DFT results

Crystal & Space group & Case & Method & Remark & Result & experiment \\
\hline
CsVI$_{3}$ & No. 194 & - & HSE06 & not the ground state & calculated largest gap near E$_{F}$ 3.409 eV; calculated occupied-unoccupied gap 3.409 eV; largest atomic spin magnetic moment 2.817 Bohr magnetons & ordered moment = 1.64 μB (for V, neutron diffraction) \\
Ir$_{4}$Pt$_{5}$ & No. 139 & neutral Pt vacancy (next to 4 Ir and 8 Pt), 27 atoms per supercell & PBEsol & - & density of electronic states g(E) within roughly 0.4 eV on either side of the Fermi level 1.296 states/eV per atom & - \\
La4Zn2In & R-3m & - & r2SCAN & - & density of electronic states g(E) within roughly 0.4 eV on either side of the Fermi level 1.037 states/eV per atom & - \\
(11-20) Ti$_{2}$Mo$_{3}$ surface & No. 166 & 8.8 Å thick layer & r2SCAN+SOC & - & E$_{vac}$ − E$_{F}$ 4.63 eV & - \\
Sr$_{4}$Ni$_{4}$SbAs$_{3}$N$_{2}$ & No. 1 & - & r2SCAN & - & Sb–neighbour distance averaged over the 3 closest atoms 2.529 Å & - \\
Fe5Al2 & R-3m & - & PET-OMat-S (machine-learned potential) & - & compression modulus 140 GPa & - \\
(010) Nb$_{2}$WTiO$_{8}$ surface & No. 65 & 3.4 Å thick layer & r2SCAN & - & E$_{vac}$ − E$_{F}$ 5.41 eV & - \\
Hf7ZrN8 & P-1 & - & PBEsol & - & density of electronic states g(E) within roughly 0.4 eV on either side of the Fermi level 0.311 states/eV per atom & - \\